Compound  Space group  Case  Method  Remark  Cell volume per atom [Å³/atom]  expt.
Sr₃TaN₃  Cmcm, no. 63  -  HSE06  -  20  -
La₂BiAs  P4/mmm, no. 123  at 1.5 gigapascals  PET-MAD-S 1.6 (machine-learned potential)  -  32  -
PuAl3  Pm-3m  -  r2SCAN  not the ground state  19  -
K₂FeRuO₆  R3m, no. 160  -  r2SCAN  -  14  -
C₇H₃F₂As  P2₁/m, no. 11  at 4 gigapascals  HSE06+D3  -  11  -
YAuTe₂  P3̄m1, no. 164  -  r2SCAN  -  28  -
V2MoTe6  C2/m  -  HSE06+D3(BJ)  -  23  -
MnSe  P6₃/mmc, no. 194  -  PET-OMat-S (machine-learned potential)  not the ground state  19  MnSe (P63mc): volume 24.70 Å³/atom (diffraction)
Hf₄NbC₅  I4/m, no. 87  -  HISS  -  12  -
VCo₃  Pm3̄m, no. 221  under biaxial strain of +2% in the (111) plane  SOGGA  -  11  unstrained VCo3 (P6/mmm): volume 11.21 Å³/atom (diffraction)
BaNiO₂  Cmcm, no. 63  under biaxial strain of +0.8% in the (100) plane  HSE06  -  16  unstrained BaNiO2 (Cmcm): volume 15.66 Å³/atom (diffraction)
TiGeO4  I-4  -0.75% biaxial strain in the (001) plane  MACE-MPA-0+D3(BJ) (machine-learned potential)  -  19  -
GeSi₅  P3̄m1, no. 164  +1% uniaxial deformation along [0001]  CHGNet 0.3.0 (machine-learned potential)  -  21  -
ScSn₂TaO₆  Fm3̄m, no. 225  -  PBEsol  -  13  -
W2Pt4Ni3  C2/m  -1.2% uniaxial strain along [100]  PBEsol  -  13  -
Zr2Ti2CN3  R3m  +2.4% uniaxial strain along [0001]  PBEsol  -  11  -
L12-ordered CoPt₃  -  +1.5% uniaxial deformation along [110]  BEEF-vdW  -  15  unstrained CoPt3 (Pm-3m): volume 14.06 Å³/atom (diffraction)
MgCdZn₄Te₆  P3m1, no. 156  -  SevenNet-l3i5 (machine-learned potential)  -  31  -
Rb₃TaSe₄  I4̄3m, no. 217  -  AM05  -  37  -
Mg₃TeSe₂  Immm, no. 71  under biaxial strain of +1% in the (010) plane  HSE06  -  23  -
CdSbP  C2, no. 5  -  r2SCAN  -  27  -
Ge7Si  P-4m2  -1.6% biaxial strain in the (001) plane  GFN1-xTB (tight binding)  -  24  -
Co₃Pt₂Al₃  R3̄m, no. 166  -  HSE06  -  14  -
HgIrF₆  R3̄, no. 148  -  r2SCAN  -  14  -